Calculated properties

According to PBEsol, CuAu-ordered Ga2PAs in P-4m2, no. 115 has a mean atomic volume of 21.3 Å^3/atom.

According to PBE, monoclinic Ge1 O4 Sn3 in Cm, no. 8 has a calculated direct band gap of 1.663 eV.

At the PBE level, orthorhombic Ca3 F8 Pb1 in Cmmm, no. 65 (biaxially strained by +3% in the (001) plane) shows a mean atomic volume of 15.4 Å^3/atom.

According to r2SCAN, fluorite-type LaH2 in Fm-3m has a density ρ of 5.165 g/cm3, a ⟨dNN⟩ of 2.450 Å, a cell parameter a of 5.659 Å and an average of the 8 shortest interatomic distances from the La site of 2.450 Å. In experiments on it, the density is 5.14 g/cm³ (fcc) and a = 5.646 Å (diffraction).

According to PBE, InSc2N3 in P-3m1 (remark: without LO-TO splitting) has a top zone-centre optical mode of 601 cm^-1.

According to PBE, a freestanding sheet of O4 Sn3 Zn1 (isotropic in-plane strain of +3%) has a conduction-band effective mass of 0.51 m0.

At the PBEsol level, orthorhombic Co1 Mo1 Ru1 Ti1 in Pmmm, no. 47 (keeping the WMoRuCo lattice) shows a ⟨dNN⟩ of 2.663 Å and an average of the 12 shortest interatomic distances from the Ti site of 2.677 Å.

According to PBE0@PBE, hexagonal Cd1 Cl1 H1 O1 in P63mc, no. 186 (-1.2% [11-20] uniaxial strain) has a calculated E_gap of 4.59 eV.

At the MACE-MPA-0 (machine-learned potential) level, hexagonal C1 Li1 in P63/mmc, no. 194 shows a mean atomic volume of 12.9 Å^3/atom. In the lab, C1 Li1 (Immm) shows a volume of 11.99 Å³/atom (diffraction).

At the LDA level, trigonal Ga1 N3 Sc2 in P-3m1, no. 164 shows a conduction-band effective mass of 0.38 m0.

At the MACE-MPA-0 (machine-learned potential) level, tetragonal Ba1 Bi1 Mn1 P1 in I4/mmm, no. 139 (-1.5% [001] uniaxial strain) (remark: not the ground state) shows a mean atomic volume of 26.8 Å^3/atom.

At the PET-MAD-S 1.6+D3(BJ) (machine-learned potential) level, monoclinic Al1 N3 Sc2 in C2/m, no. 12 (-1.5% [100] uniaxial strain) shows an elastic strain energy of 3.433 meV per atom and a longitudinal stress in uniaxial tension (+) or compression (−) of -7.098 GPa.